Calculations on AgCuGa2 (Pmm2) with DFT-HSE06 (remark: doubtful: it includes the strain energy of another functional's geometry) yield a formation energy of 0.0 eV/atom. Calculations on rock salt CrN with DFT-HSE06 (remark: doubtful) yield a calculated band gap of 0.4 eV. Calculations on trigonal Mg2 S1 Te1 (P3m1) with DFT-PBEsol yield a calculated band gap of 1.4 eV. With r2SCANh, we obtain for tetragonal strontium lithium nitride (SrLiN) (I4mm) a calculated smallest direct gap of 2.322 eV. With PBEsol on HSE06 bands with spin–orbit coupling, we obtain for monoclinic magnesium zinc oxide (Mg$_3$ZnO$_4$) (C2/m) (biaxial ε$_∥$ = +1.6%, (010) plane) an electron mobility at 300 K (mean over directions) of 222.0 cm²/(V s), an electron mobility at 300 K (in the strained plane, on average) of 227.4 cm²/(V s) and an electron mobility at 300 K (normal to the strained plane) of 211.2 cm²/(V s). Calculations on BaLa2TiO6 (R3) with DFT-r2SCAN yield an elastic Debye temperature of 320.6 K. Calculations on Li2CuVS3Se (Cm) with MACE-MPA-0 (machine-learned potential) yield a formation energy of -0.9 eV/atom. With DFT-PBEsol, we obtain for tetragonal Y-Ag-Ga compound Y$_2$AgGa (P4/mmm) a lowest optical phonon at the zone centre (negative if imaginary) of 94.49 cm⁻¹, a resistivity from phonons at 300 K (in the basal plane) of 34.78 μΩ cm, a resistivity from phonons at 300 K (along c) of 35.21 μΩ cm, an electron-phonon coupling constant λ of 0.358 and an electrons' mean free path at 300 K of 5.042 nm. With DFT-PBEsol, we obtain for rhombohedral actinium potassium selenide (AcKSe$_2$) (R$\bar{3}$m) a volume of 33 Å³/atom. Calculations on tetragonal Sc-W-Mo compound Sc$_2$WMo (P4mm) with r2SCAN+SOC yield a formation energy of 0.1 eV/atom. With DFT-r2SCAN, we obtain for α-SrSiO$_3$ a volume of 15 Å³/atom. When it is measured, the volume is 14.87 Å³/atom (293 K, diffraction). With DFT-PBEsol, we obtain for cubic Zr-Cd-Ga compound Zr$_6$CdGa (Pm$\bar{3}$) a phonon-limited resistivity at 300 K of 28 μΩ cm. Calculations on YScB4 (Immm) with DFT-HSE06 yield a density of states within about 0.2 eV of the Fermi level of 0.238 states/eV per atom. Calculations on monoclinic Co-Fe-Cu compound CoFe$_3$Cu (P2/m) with DFT-PBEsol yield a net magnetic moment of 1.7 μB/atom. With HSE12, we obtain for Zr2SSe2Te (Pm) (+2.4% uniaxial strain along [001]) a calculated smallest direct gap of 0.787 eV. Calculations on rhombohedral Ca-Zr-Bi compound CaZrBi$_2$ (R$\bar{3}$m) (-2.4% [1$\bar{1}$00] uniaxial strain) with DFT-HSE06 yield a calculated band gap of 0.0 eV. Calculations on L12 ScIr$_3$ (Pm$\bar{3}$m) with DFT (LDA) yield a lowest optical phonon at the zone centre (negative if imaginary) of 134.1 cm⁻¹. Calculations on trigonal copper telluride (Cu$_3$Te$_2$) (P$\bar{3}$m1) with DFT-HSE06 yield a volume of 20 Å³/atom. Calculations on monoclinic C2 O2 Rb1 (C2/m) with DFT-PBEsol yield a mean distance from the Rb site to its 6 nearest neighbours of 2.913 Å. With DFT-PBEsol, we obtain for Sr2SiO4 (I4/mmm) a lowest optical phonon at the zone centre (negative if imaginary) of 146.2 cm⁻¹, a mean electronic relative permittivity of 3.851, a long-wavelength refractive index (mean over directions) of 1.962 and a birefringence (extraordinary less ordinary index) of -0.011. Measurements on Sr2SiO4 (P21/c) find a refractive index of 1.732 (at 589 nm, middle principal value, immersion). Calculations on Pb2CdSnTe4 (R3m) (+1% uniaxial strain along [0001]) with DFT-r2SCAN (remark: doubtful: the cell may not be fully relaxed) yield a lowest optical phonon at the zone centre (negative if imaginary) of 17.49 cm⁻¹. Calculations on tetragonal gadolinium niobium oxide (GdNbO$_4$) (I4$_1$/amd) with PBEsol+SOC yield a net magnetic moment of 1.2 μB/atom. Calculations on SrYRu2Ge2 (P4mm) with DFT-r2SCAN yield a resistivity from phonons at 300 K (in the basal plane) of 95.41 μΩ cm, a resistivity from phonons at 300 K (along c) of 95.72 μΩ cm, an electron-phonon coupling constant λ of 0.408 and an electrons' mean free path at 300 K of 2.714 nm. With PBEsol+DMFT, we obtain for tetragonal Ca-Pd-Pt-Ga compound CaPdPtGa$_2$ (I$\bar{4}$m2) a largest lasting moment of a d shell in the paramagnet of 0.025 μB, a largest instantaneous moment of a d shell of 0.708 μB and a mass enhancement of the quasiparticles of 1.006.